Calculated properties

r2SCAN gives SrCuBi in #194 a volume of 27.7 Å³ per atom. PBE predicts that antimony(III) oxyfluoride in #9 has a volume of 18.7 Å³ per atom. As measured, SbOF (Pnma) has a volume of 16.62 Å³/atom (diffraction). r2SCAN predicts that Re6BeB2 in #70 has a volume of 11.7 Å³ per atom. r2SCAN gives K3Mo2Cl9 in R3 a volume of 26.6 Å³ per atom. In the lab, K3Mo2Cl9 (P63/m) shows a volume of 25.91 Å³/atom (diffraction). r2SCAN gives Cr2SiB2 in #194 a volume of 9.7 Å³ per atom. r2SCAN+rVV10 gives PdNb2S6 in #12 a volume of 19.4 Å³ per atom. r2SCAN gives rhombohedral ZIS a volume of 23.2 Å³ per atom. Experiment gives ZnIn2S4 (R3m) a volume of 22.65 Å³/atom (diffraction). r2SCAN gives Gd2HfOs6 in #166 a volume of 17.6 Å³ per atom. r2SCAN+rVV10 gives Li2HgSc2Te5 in #160 a volume of 27.3 Å³ per atom. r2SCAN predicts that Na4Ba2O(PO4)2 in I4/mmm has a volume of 15.7 Å³ per atom. r2SCAN+U+rVV10 predicts that MnO(OH) in Cm has a volume of 9.2 Å³ per atom. Measurements on MnO(OH) (Pnma) find a volume of 8.72 Å³/atom (diffraction). r2SCAN gives PbOs2O6 in #38 a volume of 13.3 Å³ per atom. PBE gives CeTi2Si2C in P4/mmm a volume of 16.4 Å³ per atom. r2SCAN gives LiRhH3 in #194 a volume of 8.5 Å³ per atom. r2SCAN predicts that CsClF2 in Ibam has a volume of 23.2 Å³ per atom. r2SCAN gives PrCrGe3 in #194 a volume of 19.5 Å³ per atom. Experimentally, it has a volume of 18.63 Å³/atom (295 K, diffraction). r2SCAN gives lithium monosilicide in #88 a volume of 15.6 Å³ per atom. Experimentally, it has a volume of 15.70 Å³/atom (293 K, diffraction). r2SCAN+U gives LiMnFe2O4 in #2 a volume of 9.7 Å³ per atom. r2SCAN gives Mn3Be in Pm-3n a volume of 12.0 Å³ per atom. r2SCAN gives CaRhO3 in Cmcm a volume of 11.1 Å³ per atom. r2SCAN+rVV10 gives BeSiSe3 in #122 a volume of 21.2 Å³ per atom. r2SCAN predicts that ThPt2Ge2 in P4/nmm (no spin) has a volume of 19.1 Å³ per atom. r2SCAN predicts that WCoGa8 in #221 has a volume of 18.0 Å³ per atom. r2SCAN+rVV10 gives O-form diphosphorus pentoxide a volume of 12.3 Å³ per atom. As measured, it has a volume of 12.45 Å³/atom (diffraction).